Simulation summary

| compound | symmetry | system | theory | remark | result | lab value |
|---|---|---|---|---|---|---|
| Ga3AlP2As2 | Amm2 | +2.4% uniaxial strain along [010], other dimensions held | GFN1-xTB (tight binding) | - | strain energy 4.382 meV per atom; stress along the uniaxial loading direction (positive for tension) 2.543 GPa | - |
| TaPt3S6Se2 | P2/m | - | r2SCAN+rVV10 | doubtful | mean density of states in a window of roughly ±0.4 eV centred on E_F 0.316 states/eV per atom | - |
| InBi (indium bismuthide) | F-43m | - | AM05 | doubtful | mean density of states in a window of roughly ±0.2 eV centred on E_F 0.090 states/eV per atom | - |
| otavite (cadmium carbonate) | - | - | DFT-PBEsol | - | lattice parameter a 4.960 Å; lattice parameter c 16.18 Å; crystal density 4.984 g/cm³; average distance from each atom to its closest neighbor 1.495 Å; minimum first-shell distance around C 1.294 Å; maximum first-shell bond length around carbon 1.294 Å | a = 4.92, c = 16.295 Å (powder XRD), density = 5.0265 g/cm³ (calcite type (otavite), 299 K, X-ray diffraction) |
| 2H-gallium phosphide | - | +2.4% axial strain in the [11-20] direction | DFT-PBE | doubtful | average ε_∞ 10.46 | unstrained GaP (F-43m): electronic permittivity = 9.04 (300 K) |
| MgCdGe2O6 | R3 | at 6 GPa | rSCAN | - | calculated energy gap 3.4 eV | - |
| Mg2ZnO3 | P-3m1 | -1.5% axial strain in the [0001] direction | DFT-PBEsol | - | avg. transverse strain ε_T 0.330 % | - |
| VWO4 | Pmn21 | - | DFT-PBE | doubtful | largest local spin magnetic moment μ_spin 1.545 μ_B | - |
| PtAuGe2 | Pnnm | - | DFT-PBEsol | - | crystal density 12.46 g/cm³; average distance from each atom to its closest neighbor 2.594 Å; lattice parameter a 5.558 Å; b-axis lattice constant 6.672 Å; lattice parameter c 3.862 Å; average nearest-neighbor distance at the 8-coordinate Au site 2.671 Å | - |
| W2Co9Ni12B6 | Fm-3m | - | DFT-PBE | - | largest local spin magnetic moment μ_spin 1.800 μ_B | - |
| GeReSe4 | P3m1 | under an applied pressure of 0.5 GPa | rev-vdW-DF2 | - | lattice parameter a 3.556 Å; lattice parameter c 11.74 Å; crystal density 7.427 g/cm³; average distance from each atom to its closest neighbor 2.553 Å; average nearest-neighbor distance at the 6-coordinate Ge site 2.561 Å | - |
| 15R-silicon carbide | - | under biaxial strain of -1.5% in the (0001) plane | BLYP | - | direction-averaged hole mass m_h (harmonic mean) 0.761 m₀ | unstrained SiC (α, P63mc): hole mass = 1 m_e (weighted average) |
| CSi7 | Pm | - | DFT-r2SCAN | - | heat of formation 0.2 eV/atom | - |
| Mn3Ag2GaO8 | P2/c | - | PBE+U | - | heat of formation -1.6 eV/atom | - |
| CuAlTe2 (copper aluminum ditelluride) | R-3m | - | optB88-vdW | doubtful: it includes the strain energy of another functional's geometry | heat of formation -0.2 eV/atom | - |
| PbTi2NbO6 | R32 | - | SevenNet-0 (machine-learned potential) | - | lowest Γ-point phonon frequency excluding acoustic modes (imaginary reported as negative) -237.2 cm⁻¹ | - |
| Bi3TaO7 | P-1 | - | SevenNet-0+D3(BJ) (machine-learned potential) | - | mean atomic volume 15 A^3/atom | - |
| ordered Sn0.25Ge0.625Si0.125 | P3m1 | strained +3.6% in shear between [0001] and [11-20] | DFT-PBE | - | calculated energy gap 0.0 eV | - |
| 4H-ZnS | P63mc | +3% shear strain between [11-20] and [1-100] | HSE06@PBE | - | calculated energy gap 3.4 eV | unstrained ZnS (4H, P63mc): band gap = 3.85 eV |
| YLu3Fe4O12 | Pm | - | DFT-r2SCAN | - | total magnetic moment per atom 0.0 μB per atom | - |
| In3AlSb3As | Pm | +3.6% axial strain in the [010] direction | DFT-PBE | - | lattice parameter a 7.411 Å; b-axis lattice constant 4.670 Å; lattice parameter c 7.724 Å; crystal density 5.042 g/cm³; average distance from each atom to its closest neighbor 2.734 Å; minimum first-shell distance around As 2.662 Å | - |
| ordered SnSe0.25Te0.75 | P4/mmm | - | DFT-PBEsol | without LO-TO splitting | highest Γ-point phonon frequency 118 cm⁻¹ | - |
| Ca2ZrTiO6 | P4/mmm | - | WC | - | calculated smallest direct gap 2.520 eV | - |
| GeS (germanium monosulfide) | - | two-dimensional structure, uniaxial ΔL/L_0 = -0.8% along the in-plane direction orthogonal to a shortest lattice vector | DFT-PBE | - | calculated energy gap 1.3 eV | - |
| Sn3STe2 | P-3m1 | - | DFT-PBE | - | crystal density 5.928 g/cm³; average distance from each atom to its closest neighbor 3.076 Å; lattice parameter a 4.404 Å; lattice parameter c 10.73 Å; average nearest-neighbor distance at the 6-coordinate Sn site 3.112 Å | - |
| t-tellurium | - | - | DFT (LDA) | without LO-TO splitting | highest Γ-point phonon frequency 126 cm⁻¹ | highest zone-centre phonon = 141 cm⁻¹ (Raman at room temperature) |
| HfZrTi2Si4 | Pm | - | DFT-PBEsol | - | mean density of states in a window of roughly ±0.2 eV centred on E_F 0.280 states/eV per atom | - |
| SnPb3Se4 | Pm-3m | - | PBE+rVV10L | - | mean atomic volume 29 A^3/atom | - |
| Sc2InGaN4 | Pmm2 | under biaxial strain of +1% in the (001) plane | SCAN | - | direction-averaged hole mass m_h (harmonic mean) 0.613 m₀ | - |
| ZrSi3O8 | P2/m | - | DFT-PBE | - | mean atomic volume 9 A^3/atom | - |
| NaIO2F2 | Cmcm | under biaxial strain of -1.2% in the (010) plane | HSE06@PBE | - | calculated smallest direct gap 5.841 eV | - |
| IrCo2 | C2/c | under biaxial strain of -2.25% in the (001) plane | DFT-PBE | doubtful | total magnetic moment per atom 1.0 μB per atom | - |